Simulation summary

compound	symmetry	case	theory	remark	volume per atom [Å³ per atom]	observed
K$_2$TeBr$_4$I$_2$	C2/m	-2% biaxial strain in the (010) plane	r2SCAN	-	37.1	-
argon	Fm-3m	at 2 GPa	rVV10	-	28.2	-
Ca$_2$AlNbO$_6$	Fm-3m	-	r2SCANh	-	11.2	-
Sr$_2$UCu$_2$S$_5$	C2/m	-	SevenNet-0 (machine-learned potential)	-	21.7	-
Ti$_3$Cu	Pm-3m	-	EAM (force field)	-	16.4	Ti3Cu (P4/mmm): volume = 15.53 Å³/atom (diffraction)
ZrTeFI	Pm	-	rVV10	-	25.7	-
CSe	Pnma	at 1 GPa	r2SCAN+D3(BJ)	-	23.7	-
Nb$_2$MoO$_8$	Cmm2	-	MS-PBEl	-	14.3	-
Zr$_3$Fe$_2$Cu	P4/mmm	-	MACE-MPA-0 (machine-learned potential)	-	16.6	-
HfAuB$_4$	P6/mmm	-	WC	-	10.2	-
Au$_2$CoSn	Fm-3m	-	rev-vdW-DF2	not the ground state	17.3	-
ZnHg$_2$S$_2$Se	C2	-	r2SCAN0	doubtful: it relaxed to a cell whose proportions differ from the given one's by over 8%	23.8	-
Mg$_2$Hg$_6$S$_5$Se$_3$	P3m1	+1.2% biaxial strain in the (11-20) plane	BEEF-vdW	-	28.4	-
NbSn$_2$Se$_2$S$_4$	C2/m	-	rVV10	-	24.1	-
SrLa$_2$Pd$_9$	R-3m	-	r2SCAN	-	19.3	-
body-centered cubic germanium	Im-3m	-	SCAN	-	18.3	Ge (Fd-3m): volume = 22.64 Å³/atom (298 K, diffraction)
ZrSnPt$_3$Se$_{10}$	P3m1	-0.8% biaxial strain in the (0001) plane	HSE06+D3(BJ)	-	21.0	-
FeB-type MnB	Pnma	+0.75% uniaxial strain along [010]	PBEsol	-	8.1	unstrained MnB (Pnma): volume = 8.58 Å³/atom (diffraction)
Ag$_5$Al$_4$	Immm	+2.4% biaxial strain in the (010) plane	PET-OMAD-S (machine-learned potential)	-	16.4	-
Mg$_3$Zr$_4$Al	P4/mmm	-	r2SCAN	-	21.2	-
molybdenum monoboride	I4$_1$/amd	+3% uniaxial strain along [001]	PET-OMat-S (machine-learned potential)	-	10.5	unstrained MoB (I41/amd): volume = 10.23 Å³/atom (diffraction)
NbRu$_8$	I4/mmm	-	GFN1-xTB (tight binding)	-	14.3	-
ordered Cs$_{1.5}$K$_{1.5}$P	R-3m	-	PBEsol	-	46.8	-
PZT 50/50	P4/mmm	-	PBEsol	-	13.2	-
LaMnSbO$_6$	P312	at 3 GPa	PBEsol	-	12.8	-
ordered ReS1.5Se0.5	R3m	-	vdW-DF3-opt2	doubtful: it relaxed to a cell whose proportions differ from the given one's by over 8%	17.9	-
VSn$_2$S$_2$Se$_4$	C2/m	-	rev-vdW-DF2	-	23.3	-
B-type yttria	-	+4.5% biaxial strain in the (010) plane	PET-MAD-S 1.6+D3(BJ) (machine-learned potential)	-	14.5	unstrained Y2O3 (Ia-3): volume = 14.81 Å³/atom (diffraction)
Mn$_2$Pd$_3$Ge	P-3m1	at 6 GPa	rVV10	-	14.9	-
Ag$_3$AuCd$_2$O$_8$	P-1	-3.6% biaxial strain in the (010) plane	PBEsol	-	11.9	-
Ca$_2$TaO$_4$	I4/mmm	-	r2SCAN	-	13.5	-
CeIrAl$_4$Ga$_2$	P4/mmm	at 1.5 GPa	r2SCAN-L	-	18.0	-